Simulation summary

We ran DFT-HSE06 on Mg₂N₃Sb in P4₂/mnm and found that its computed energy gap is 2.7 eV. We ran DFT-HSE06 on CoS₂Tl in R3̄m and found that its computed energy gap is 0.0 eV. When AlKO₄Si in I4̄ is calculated with DFT-HSE06, the computed energy gap is 6.4 eV. We ran r2SCAN+rVV10 on PS₃V in P3̄1m and found that its computed energy gap is 1.5 eV. We ran DFT-HSE06 on Ba₂InLiO₄ in I4̄ and found that its computed energy gap is 4.1 eV. When PbLa2S4 in I-42d is calculated with DFT-r2SCAN, the computed energy gap is 2.4 eV. When Ni2U (hexagonal Laves, P63/mmc) is measured, the band gap is 0 eV (a metal, no gap). We ran DFT-r2SCAN on Ni₂U in Fd3̄m and found that its computed energy gap is 0.0 eV. We ran DFT-HSE06 on Pb₃Rh₂Te₃ in R3̄ and found that its computed energy gap is 0.0 eV. When Mo₂Nb₂O₁₁ in Imm2 is calculated with DFT-HSE06, the computed energy gap is 3.2 eV. We ran DFT-HSE06 on BaLaScO4 in Cmcm and found that its computed energy gap is 4.7 eV. We ran DFT-r2SCAN on Be₂Fe₅P in I4/mcm and found that its computed energy gap is 0.0 eV. We ran DFT-HSE06 on FFeH₂O₂ in P1 and found that its computed energy gap is 4.3 eV. We ran rev-vdW-DF2 on IrPSe in Pca2₁ and found that its computed energy gap is 1.2 eV. We ran DFT-r2SCAN on Lu₂Ni₁₂P₇ in P6̄ and found that its computed energy gap is 0.0 eV. We ran r2SCAN+rVV10 on BaCu2Sb2 in I4/mmm and found that its computed energy gap is 0.0 eV. We ran DFT-HSE06 on BiF₅ in C2/c and found that its computed energy gap is 4.3 eV. When LaNaO₁₂Sr₂Ti₄ in P4̄2m is calculated with r2SCANh, the computed energy gap is 3.1 eV. We ran DFT-r2SCAN on α-O₈P₂Zn₃ in C2/c and found that its computed energy gap is 4.2 eV. When F₆MgSn in R3̄ is calculated with r2SCAN+rVV10, the computed energy gap is 6.3 eV. In experiments on AlF6LiSr (P-31c), the optical gap is 10.4 eV (optical absorption edge). When AlF₆LiSr in F4̄3m is calculated with r2SCAN0, the computed energy gap is 11.5 eV. We ran HSEsol on Ba₃Cl₄Cs₂Ge in I4/mmm and found that its computed energy gap is 0.0 eV. We ran DFT-HSE06 on Cs2YbZnF6 in Fm-3m and found that its computed energy gap is 2.2 eV. When BCd₂Rh₆ in Fm3̄m is calculated with DFT-r2SCAN, the computed energy gap is 0.0 eV. When CsCuO₂ in Fd3̄m is calculated with r2SCAN+rVV10, the computed energy gap is 0.0 eV. When Cs₂O₃Te in P3̄ is calculated with r2SCANh, the computed energy gap is 4.6 eV. When BiAsO4 in I41/a is calculated with DFT-HSE06, the computed energy gap is 4.4 eV. When K2GeAs2 in Ibam is calculated with DFT-HSE06, the computed energy gap is 1.6 eV. Measurements on CuHfKSe3 (P21/m) find a band gap of 1.3 eV (powder, diffuse reflectance). We ran r2SCAN+rVV10 on CuHfKSe₃ in Cmcm and found that its computed energy gap is 0.6 eV. We ran DFT-HSE06 on Ag₂CsS₄Ta in I4̄2m and found that its computed energy gap is 1.8 eV. When F₆NaRb₂Tl in Fm3̄m is calculated with DFT-HSE06, the computed energy gap is 5.7 eV. We ran optB86b-vdW on BrCl₃H₂O in Cm and found that its computed energy gap is 2.0 eV. We ran DFT-r2SCAN on Hf₂NbRe₃ in Amm2 and found that its computed energy gap is 0.0 eV.